Calculated properties

monoclinic ordered Zn2Ta0.5Nb0.5N3 [Cm]; hybrid DFT (HSE06) (remark: doubtful); harmonic average of the effective mass of holes over crystal directions 1.512 m_e
trigonal LaZr3Al8 [P3m1]; PET-OMat-S (machine-learned potential); G_VRH 66.97 GPa; E_VRH 161.6 GPa; C11 194.1 GPa; C12 47.16 GPa; C13 52.49 GPa; C33 140.5 GPa
monoclinic MgOCl [C2/m]; r2SCAN+rVV10 (remark: doubtful); harmonic average of the effective mass of holes over crystal directions 1.613 m_e
Li2GaRhO4 [P2/m]; DFT (PBEsol); conduction-band effective mass 1.02 m_e
tetragonal SrMgAl [P4/nmm]; hybrid DFT (HSE06); C33 33.83 GPa; C44 21.42 GPa; isotropic Poisson ratio (VRH) 0.302; longitudinal wave speed c_L in a polycrystal 4.469 km s⁻¹; polycrystalline shear wave velocity 2.382 km s⁻¹; elastic-constant Debye temperature T_D 255.9 K
orthorhombic La3Y3Zn3Mg2Al [Imm2]; DFT (r2SCAN); average volume per atom 26 Å^3/atom
orthorhombic MnPd [Cmmm]; DFT (r2SCAN) (remark: not the ground state); average volume per atom 15 Å^3/atom [measured: MnPd (P4/mmm): volume = 14.84 Å³/atom (diffraction)]
orthorhombic SiS2 [Ibam], -1.5% uniaxial strain along [100]; rev-vdW-DF2; average volume per atom 24 Å^3/atom [measured: unstrained SiS2 (Ibam): volume = 24.65 Å³/atom (diffraction)]